At the r²SCAN+U level, LiMnRhO4 (P4122, No. 91) shows a bulk modulus B of 136 GPa.

According to DFT (r2SCAN), Ti2W13Mn (R-3m, No. 166) has a bulk modulus B of 255 GPa.

According to r²SCAN+rVV10, Cu2MgGeSe4 (Pmn21, No. 31) has a bulk modulus B of 65 GPa.

At the DFT (r2SCAN) level, SiI4 (I-42m) shows a bulk modulus B of 3 GPa.

At the DFT-PBEsol level, NiCoSe4 (P21/c) shows a bulk modulus B of 119 GPa.

According to r²SCAN+rVV10, Cs8Pb3Sn2S4 (P1, No. 1) has a bulk modulus B of 13 GPa.

At the DFT (r2SCAN) level, aluminium fluoride (P6322, No. 182) shows a bulk modulus B of 104 GPa. When AlF3 (R-3c) is measured, the bulk modulus is 53.06 GPa (powder, 295 K, diamond-anvil X-ray diffraction).

According to DFT (r2SCAN), CaCoC (P42/mmc) has a bulk modulus B of 88 GPa.

At the DFT (r2SCAN) level, PtHg2 (P4/mmm, No. 123) shows a bulk modulus B of 100 GPa.

According to r²SCAN+U, Mo5O12 (Pbcn, No. 60) has a bulk modulus B of 44 GPa.

At the DFT (r2SCAN) level, Mo2O3 (Pbcn) shows a bulk modulus B of 280 GPa.

At the r²SCAN+U level, ferroferric oxide (C2/m, No. 12) shows a bulk modulus B of 172 GPa. Measurements on Fe3O4 (inverse spinel, Fd-3m) find a bulk modulus of 180 GPa (single crystal, single-crystal XRD in diamond anvil cell).

According to r²SCAN+rVV10, Sc2Ge2SeF13 (P-1, No. 2) has a bulk modulus B of 34 GPa.

According to DFT (r2SCAN), Y2Rh2Hg3Zn5 (Pm, No. 6) has a bulk modulus B of 110 GPa.

According to DFT (r2SCAN), CoPtSi (Pnma, No. 62) has a bulk modulus B of 209 GPa.

According to r²SCAN+rVV10, CaY2OTe3 (Imm2, No. 44) has a bulk modulus B of 44 GPa.

At the r²SCAN+U+rVV10 level, Tl3FeI5 (Ibam) shows a bulk modulus B of 19 GPa.

According to DFT (r2SCAN), Sr3PbO (P63/mmc, No. 194) has a bulk modulus B of 37 GPa.

According to DFT (r2SCAN), Mg2Sc3ZrON5 (Pm, No. 6) has a bulk modulus B of 192 GPa.

At the DFT (r2SCAN) level, V5CrGa3N3 (P3m1, No. 156) shows a bulk modulus B of 145 GPa.

According to DFT (r2SCAN), Co2NiPt (Cmcm, No. 63) has a bulk modulus B of 227 GPa.

At the DFT (r2SCAN) level, Ho8Ir24B5 (R-3m, No. 166) shows a bulk modulus B of 238 GPa.

According to DFT (r2SCAN), Ge2B2O7 (C2, No. 5) has a bulk modulus B of 41 GPa.

According to DFT (r2SCAN), Fe3GeH (Pm-3m, No. 221) has a bulk modulus B of 152 GPa.